DFT results

intermetallic Zr₆Co₄AgAu [I4/mmm], +0.5% [001] uniaxial strain | r2SCAN meta-GGA | a-axis length 4.455 Å | lattice parameter c 20.76 Å | mass density 8.768 g/cc | average nearest-neighbor distance 2.754 Å | minimum first-shell coordination distance d_min of Zr 2.686 Å | distance from zirconium to the furthest atom in its first coordination sphere 3.158 Å
intermetallic YNi₂Al₃ [P6/mmm] | GGA-PBE | a-axis length 9.014 Å | lattice parameter c 4.063 Å; vs experiment: a = 9.02, c = 4.07 Å (HoNi2.6Ga2.4 type)
W2NiPt [Pmm2], at 2 GPa | r2SCAN meta-GGA | a-axis length 2.695 Å | unit-cell edge length b 4.361 Å | lattice parameter c 4.828 Å | mass density 18.19 g/cc | average nearest-neighbor distance 2.679 Å | mean bond length between the W site and its 12 nearest neighbours 2.721 Å
stannite Cu2MnSnS4 [I-42m], -1% uniaxial strain along [001] | GGA-PBEsol | a-axis length 5.439 Å | lattice parameter c 10.58 Å | mass density 4.552 g/cc | average nearest-neighbor distance 2.305 Å | minimum first-shell coordination distance d_min of Cu 2.273 Å | distance from copper to the furthest atom in its first coordination sphere 2.273 Å; vs experiment: unstrained Cu2MnSnS4 (tetragonal, I-42m): density = 4.32 g/cm³ (X-ray density); unstrained Cu2MnSnS4 (I-42m): a = 5.514, c = 10.789 Å (single crystal, 15.2 K, single-crystal neutron diffraction)
InAlSe2 [C2/c] | GGA-PBEsol | a-axis length 10.08 Å | unit-cell edge length b 8.064 Å | lattice parameter c 6.177 Å | mass density 4.989 g/cc | average nearest-neighbor distance 2.592 Å | ∠(a, c) of the conventional cell 127.4 °
MgAl₂SnO₆ (magnesium aluminum tin oxide) [P3̄m1] | HSE06+D3 | a-axis length 3.070 Å | lattice parameter c 13.75 Å | mass density 4.334 g/cc | average nearest-neighbor distance 1.870 Å | minimum first-shell coordination distance d_min of Mg 2.086 Å | distance from magnesium to the furthest atom in its first coordination sphere 2.086 Å
TaW6Ru [P4/mmm] | r2SCAN meta-GGA | a-axis length 4.479 Å | lattice parameter c 6.329 Å | mass density 18.12 g/cc | average nearest-neighbor distance 2.739 Å
ordered LaPdZn₀.₅Cd₀.₅ [P3̄m1] | r2SCAN meta-GGA | a-axis length 4.624 Å | lattice parameter c 15.28 Å | mass density 7.849 g/cc | average nearest-neighbor distance 2.864 Å
AgC6F5 [Cmcm] | HSE06+D3 | a-axis length 10.04 Å | unit-cell edge length b 11.34 Å | lattice parameter c 5.665 Å | mass density 2.833 g/cc | average nearest-neighbor distance 1.415 Å; vs experiment: a = 9.87, b = 11.4, c = 5.612 Å (173 K, diffraction, on the paper's own axes)
Ti3Nb2V2N7 [R3m] | r2SCAN meta-GGA | a-axis length 2.998 Å | lattice parameter c 51.92 Å | mass density 6.526 g/cc | average nearest-neighbor distance 2.108 Å | minimum first-shell coordination distance d_min of Nb 2.194 Å | distance from niobium to the furthest atom in its first coordination sphere 2.212 Å
anti-ThCr2Si2-type Gd₂BiO₂, +2% (001) biaxial strain | GGA-PBEsol | a-axis length 3.948 Å | lattice parameter c 13.30 Å | mass density 8.898 g/cc | average nearest-neighbor distance 2.521 Å | minimum first-shell coordination distance d_min of O 2.258 Å | distance from oxygen to the furthest atom in its first coordination sphere 2.258 Å; vs experiment: unstrained Gd2BiO2 (I4/mmm): a = 3.918 Å (powder)
tungsten hemiboride [I4/mcm] | r2SCAN meta-GGA | a-axis length 5.559 Å | lattice parameter c 4.762 Å | mass density 17.09 g/cc | average nearest-neighbor distance 2.382 Å | minimum first-shell coordination distance d_min of B 2.381 Å | distance from boron to the furthest atom in its first coordination sphere 2.382 Å; vs experiment: a = 5.57, c = 4.75 Å (C16), density = 17.14 g/cm³ (γ, tetragonal)